compound	symmetry	system	experiment	functional	remark	result
Ti₂Pd₃(110) surface	Cmcm, no. 63	t_film = 17.8 Å	-	r2SCAN	-	average nearest-neighbor distance ⟨d_NN⟩ 2.584 Å; slab thickness between the outermost nuclei 16.84 Å; separation of the closest pair of atoms 2.486 Å
CaInB2O6	R-3	Ga substituting for In, 1 in 4	-	r2SCAN	-	a-axis length 4.875 Å; cell length c 16.43 Å; mean distance between the dopant and its 6 nearest neighbours 2.004 Å; atomic volume change ΔΩ/Ω_0 -2.287 %
ScIn₃GaN₅	R3m, no. 160	neutral missing indium atom (site 2 of 3), 30-atom cell, chemical potentials of the pure elements	-	r2SCAN	-	energy of formation 6.3 eV
SrCo2Ga9	P6/mmm	Pd substituting for Co, 1 in 4	-	WC	-	density of states N(E) averaged over approximately E_F ± 0.4 eV 0.290 states/eV per atom
Ag2CdSiS3Se	Cm	As substituting for Se, 1 in 4	-	LDA	doubtful: it includes the strain energy of another functional's geometry	ΔE_sub 1.4 eV
Fe₄Ir(110) surface	I4/m, no. 87	t_film = 13.7 Å	-	r2SCAN	-	density of states N(E) averaged over approximately E_F ± 0.2 eV 0.598 states/eV per atom; spin polarization near the Fermi level -30.49 %; maximum local spin moment 3.195 μ_B
Co₂VSiGe	Cmcm, no. 63	-	-	HSE06	doubtful: the cells may be in different spin or electronic states, so their differences needn't come from the stated change	ΔE_f -0.1 eV/atom
ZnO(100) surface	Pnma, no. 62	t_film = 8.5 Å	bulk ZnO (P63mc): band gap 3.28 eV (powder, 300 K, photoluminescence)	r2SCAN+D3(BJ)-ATM	-	calculated lowest direct band-gap energy E_dir 1.625 eV
LaCr2Si2C	P4/mmm	-	-	AM05	-	density of states N(E) averaged over approximately E_F ± 0.4 eV 0.765 states/eV per atom
Ba₄SbTe₂Br	I4/mmm, no. 139	-	-	rev-vdW-DF2	-	direction-averaged hole mass m_h (harmonic mean) 0.356 mₑ
Ba₂IrO₄	I4/mmm, no. 139	fluorine-for-oxygen substitution (next to 1 Ir), on 1 of 20 sublattice sites	-	TM	-	density of states N(E) averaged over approximately E_F ± 0.4 eV 0.429 states/eV per atom
Zr2AlSi2	-	(100) film, about 8 Å thick (on the ordered crystal's own axes)	-	PBEsol	-	vacuum work function 4.2 eV
Ca₃YIn₁₂	P4/mmm, no. 123	neutral calcium interstitial, 32-atom cell, chemical potentials of the pure elements	-	PBEsol	doubtful	energy of formation 1.5 eV
V₁₂Mo₂SiGe	Fm3̄, no. 202	-	-	LAK	doubtful: it includes the strain energy of another functional's geometry	mixing enthalpy with respect to Pm3̄ V₆MoSi and Pm3̄ V₆MoGe -0.113 meV atom⁻¹
tetradymite-type Bi2Te2Se	R-3m	Cl substituting for Te, 1 in 14	-	r2SCAN+D3(BJ)	-	a-axis length 4.330 Å; cell length c 30.57 Å; mean distance between the dopant and its 3 nearest neighbours 2.982 Å; atomic volume change ΔΩ/Ω_0 -0.116 %
AgInPtO₄	Imma, no. 74	gallium-for-indium substitution, on 1 of 4 sublattice sites	-	HSE12	-	calculated width of the largest electronic gap close to E_F 2.543 eV; calculated HOMO-LUMO energy gap ΔE_HL 2.543 eV
tetragonal SrHfO3	I4/mcm	H substituting for O (6-fold site), 1 in 18	undoped SrHfO3 (cubic perovskite, Pm-3m): band gap 6.1 eV	HSE06	doubtful: the moment doesn't fit the electron count, so bands are partly filled on this k-mesh	calculated width of the largest electronic gap close to E_F 5.341 eV; calculated HOMO-LUMO energy gap ΔE_HL 0.000 eV; total spin magnetic moment of the cell 0.510 μ_B; maximum local spin moment 0.032 μ_B
CuAlGe	F4̄3m, no. 216	-	-	PET-MAD-S 1.6 (machine-learned potential)	-	bulk modulus 98 GPa
Ba₂In₃Bi₂	-	(100)-oriented slab, ≈12-Å-thick layer, indices in the ordered crystal's lattice basis	-	PBEsol	-	vacuum work function 3.3 eV
NbMoS2Se2	Imm2	-	-	MS0	-	density of states N(E) averaged over approximately E_F ± 0.4 eV 0.355 states/eV per atom
Ru₈SiGe₃	Pm, no. 6	-	-	r2SCAN	-	atomic volume 14 Å^3/atom
HfZr₇O₄	Cm, no. 8	-	-	r2SCAN+rVV10	-	density of states N(E) averaged over approximately E_F ± 0.4 eV 0.431 states/eV per atom; mixing enthalpy with respect to Pnnm Zr₂O and Pnnm Hf₂O 0.974 meV atom⁻¹
MgYAuAg	F-43m	(110) surface, 9.7 Å film	-	PBEsol	doubtful	density of states N(E) averaged over approximately E_F ± 0.2 eV 0.757 states/eV per atom
BaO6Br2	C2/c	-	formation enthalpy -752.7 kJ/mol, or -0.8668 eV/atom (compiled standard thermochemical table)	r2SCAN	-	ΔE_f -0.8 eV/atom